When AgGaAl4S8 in F-43m is calculated with hybrid DFT (HSE06), the calculated direct band gap is 1.23 eV.
We ran r2SCAN+U on monoclinic Pr2NiZrO6 in P2_1/c (remark: 4f levels left out) and found that its calculated direct band gap is 4.20 eV.
We ran hybrid DFT (HSE06) on FeNb2O6 in Pbcn and found that its calculated direct band gap is 2.00 eV and its calculated electronic band gap E_g with SOC included is 1.99 eV. When it is measured, the optical gap is 2.08 eV (columbite, Fe2+ to Nb5+ charge-transfer transition).
We ran PBE0 on rhombohedral BiAl(BO3)2 in R-3 and found that its calculated direct band gap is 6.53 eV, its ρ_calc is 5.77 g/cm3 and its decomposition energy ΔE_d (compound minus competing phases) is 22 meV/atom.
We ran hybrid DFT (HSE06) on orthorhombic RaVS3 in Cmc2_1 and found that its calculated direct band gap is 1.97 eV.
We ran hybrid DFT (HSE06) on monoclinic Ti2VO5 in C2/c and found that its calculated direct band gap is 0.97 eV.
We ran hybrid DFT (HSE06) on monoclinic Cu2ZnSiTeSe3 in Cm and found that its calculated direct band gap is 1.38 eV.
We ran hybrid DFT (HSE06) on Sn3O4 in P42/mbc and found that its calculated direct band gap is 2.44 eV and its calculated electronic band gap E_g with SOC included is 2.35 eV. Experiment gives Sn3O4 (phase not stated) a band gap of 2.9 eV (approximate value).
When orthorhombic K2PdO2 in Immm is calculated with hybrid DFT (HSE06), the calculated direct band gap is 3.52 eV.
When tetragonal ordered Hg0.4Cd0.4Zn0.2Se in I-4m2 is calculated with hybrid DFT (HSE06), the calculated direct band gap is 0.78 eV.
We ran hybrid DFT (HSE06) on Ag2BeSnTe4 in I-42m and found that its calculated direct band gap is 0.37 eV, its calculated electronic band gap E_g with SOC included is 0.12 eV, its ρ_calc is 5.85 g/cm3 and its decomposition energy ΔE_d (compound minus competing phases) is 34 meV/atom.
We ran hybrid DFT (HSE06) on orthorhombic CaZn2O3 in Immm and found that its calculated direct band gap is 3.63 eV.
We ran HSE06+D3 on orthorhombic LiCaCl3 in Cmc2_1 and found that its calculated direct band gap is 6.88 eV, its ρ_calc is 2.13 g/cm3 and its decomposition energy ΔE_d (compound minus competing phases) is 53 meV/atom.
We ran DFT (r2SCAN) on cubic ordered Mg0.75Zn0.25S in P-43m and found that its calculated direct band gap is 3.58 eV.
We ran hybrid DFT (HSE06) on tetragonal ordered Hg0.5Cd0.25Zn0.25S in I-4 and found that its calculated direct band gap is 1.45 eV.
We ran hybrid DFT (HSE06) on monoclinic YSbS3 in P2_1/m and found that its calculated direct band gap is 1.96 eV.
When monoclinic CuIn5S8 in C2 is calculated with hybrid DFT (HSE06), the calculated direct band gap is 1.46 eV. Experimentally, CuIn5S8 (alloy, Fd-3m) has a smallest direct gap of 1.62 eV (300 K, photoresponse edge of a surface barrier).
We ran hybrid DFT (HSE06) on Sr2MnS3 in Pnma and found that its calculated direct band gap is 2.99 eV.
When monoclinic YTa3O9 in P2_1/m is calculated with hybrid DFT (HSE06), the calculated direct band gap is 5.12 eV, the ρ_calc is 8.00 g/cm3 and the decomposition energy ΔE_d (compound minus competing phases) is 2 meV/atom.
We ran HSE06+D3 on K2Na3SiP3 in Pnma and found that its calculated direct band gap is 1.58 eV, its ρ_calc is 2.11 g/cm3 and its decomposition energy ΔE_d (compound minus competing phases) is 23 meV/atom.
When monoclinic Na2ZnRhO4 in P2/m is calculated with hybrid DFT (HSE06), the calculated direct band gap is 0.98 eV.
We ran hybrid DFT (HSE06) on tetragonal Ag2BeSiSe4 in I-4 and found that its calculated direct band gap is 2.44 eV and its calculated electronic band gap E_g with SOC included is 2.39 eV.
We ran DFT (r2SCAN) on orthorhombic Zn2NI in Pnma and found that its calculated direct band gap is 2.35 eV.
When Ni(BF4)F in C2/c is calculated with r2SCAN+U, the calculated direct band gap is 4.55 eV.